| compound | symmetry | system | method | result | measured |
|---|---|---|---|---|---|
| SrI2 | P-3m1 | - | GGA-PBEsol | temperature derivative of the energy gap near 300 K at constant lattice parameters -0.544 meV/K; optical dielectric constant ε∞ (PBEsol) 3.6; total (electronic + ionic) dielectric constant calculated with PBEsol 5.8; average polar phonon energy (PBEsol) 18 meV | - |
| Co2(AsO4)Cl | P21/m | - | GGA-PBE | average volume per atom 14.2 Å^3/atom | volume 13.98 Å³/atom (diffraction) |
| LaAuSn | P63mc | spin-unpolarized | r²SCAN | enthalpy of formation -0.96 eV atom⁻¹ | - |
| EuNi2Sb2 | I4/mmm | - | GGA-PBE | volumetric mass density 8.14 g/cm^3; E_hull (compound itself excluded from the hull) 35 meV/atom; cohesion energy 3.92 eV atom⁻¹; N(EF) 0.65 per eV per atom | - |
| CsNaPt | Pnma | - | GGA-PBE | average volume per atom 31.9 Å^3/atom | - |
| α-manganese selenide | Fm-3m | - | r²SCAN | volumetric mass density 5.58 g/cm^3; E_hull (compound itself excluded from the hull) 40 meV/atom; cohesion energy 3.78 eV atom⁻¹ | density 5.55 g/cm³ (288 K), cohesive energy 3.617 eV per atom (α, 0 K, mass spectrometry) |
| Mg(OH)2·H2O | P1 | - | r2SCAN+D3 | volumetric mass density 2.13 g/cm^3 | - |
| Zn2(OH)4·5H2O | C2 | - | r2SCAN+rVV10 | volumetric mass density 2.40 g/cm^3; E_hull (compound itself excluded from the hull) 37 meV/atom; cohesion energy 3.59 eV atom⁻¹ | - |
| CaMn2Sb2 | I4/mmm | - | r2SCAN+rVV10 | average volume per atom 24.6 Å^3/atom | - |
| U3ON2 | C2/m | - | r²SCAN | largest atom-resolved magnetic moment 1.67 μB; net magnetization 0.00 T; absolute value of the spin polarization at EF 0.0 %; min(E_non-FM) − EFM -21 meV per magnetic atom | - |
| Bi4MnS7 | C2/m | - | r²SCAN | volumetric mass density 6.21 g/cm^3; E_hull (compound itself excluded from the hull) 4 meV/atom; cohesion energy 3.29 eV atom⁻¹ | - |
| KPt2Ga3 | R-3m | - | HSE06+D3 | average volume per atom 21.4 Å^3/atom | - |
| potassium nickel trichloride | Pm-3m | - | r2SCAN+U+rVV10 | enthalpy of formation -1.49 eV atom⁻¹ | - |
| SrAgO2 | Cmcm | - | r²SCAN | enthalpy of formation -1.59 eV atom⁻¹ | - |
| LiCuMnSe2 | P3m1 | - | r²SCAN | magnetic moment per atom 0.00 μB/atom | - |
| YCuSe2 | P2/m | - | HSE | calculated lowest direct bandgap 2.09 eV; volumetric mass density 5.50 g/cm^3; E_hull (compound itself excluded from the hull) -2 meV/atom | YCuSe2 (trigonal, P-3): density 5.57 g/cm³ (X-ray) |